{"compound": "IrWO5", "space_group": "Amm2, orthorhombic", "method": "vdW-DF-cx", "DOS near EF (about ±0.2 eV) [states/eV per atom]": 0.262}
{"compound": "cubic double perovskite Sr2MnWO6", "experiment": "Sr2MnWO6 (P21/c): volume 12.92 Å³/atom (diffraction)", "method": "PET-OMat-S (machine-learned potential)", "average volume per atom [A^3/atom]": 13.6}
{"compound": "CsHg4As3", "space_group": "P4/mmm, tetragonal", "system": "in the unit cell of CsCd4As3", "method": "LDA", "average nearest-neighbor distance [Å]": 2.843, "avg. NN distance at the Hg site (8 neighbors) [Å]": 2.953}
{"compound": "HgSnSeTe", "space_group": "P4/mmm, tetragonal", "method": "PBE", "E_f [eV atom⁻¹]": -0.22}
{"compound": "K5NBr2", "space_group": "P4/mmm", "system": "on the lattice of K5NI2", "method": "revPBE", "calculated band-gap energy [eV]": 0.00}
{"compound": "CdSnSb2", "space_group": "P3m1, trigonal", "system": "under 3 GPa", "method": "PBE", "average volume per atom [A^3/atom]": 33.9}
{"compound": "ScCuOS", "space_group": "Pmm2, orthorhombic", "method": "MACE-MPA-0 (machine-learned potential)", "VRH shear modulus G [GPa]": 46.48, "isotropic Young's modulus in the Voigt–Reuss–Hill (VRH) scheme [GPa]": 119.5, "Poisson's ratio (Hill)": 0.286, "polycrystalline longitudinal elastic wave velocity vl [km s⁻¹]": 5.929, "transverse wave speed cT in a polycrystalline solid [km s⁻¹]": 3.247, "Debye temperature from elastic constants [K]": 439.6}
{"compound": "Pb2TiSnO6", "space_group": "P4mm, tetragonal", "method": "r2SCAN", "calculated band-gap energy [eV]": 2.05}
{"compound": "VTiSi2", "space_group": "Pmmm, orthorhombic", "method": "LAK", "remark": "doubtful: it includes the strain energy of another functional's geometry", "E_f [eV atom⁻¹]": -0.32}
{"compound": "ScNbO4", "space_group": "P-4m2, tetragonal", "system": "under 4 GPa", "method": "PBE", "remark": "without LO-TO splitting", "highest phonon wavenumber at q = 0 (without LO–TO splitting) [cm^-1]": 653}
{"compound": "Cu3Se2Te", "space_group": "P3m1", "system": "+2% biaxial strain in the (0001) plane, other dimensions held", "method": "PBEsol", "calculated band-gap energy [eV]": 0.00}
{"compound": "CdMn2ZnTe4", "space_group": "R3m", "method": "SevenNet-l3i5 (machine-learned potential)", "average volume per atom [A^3/atom]": 32.5}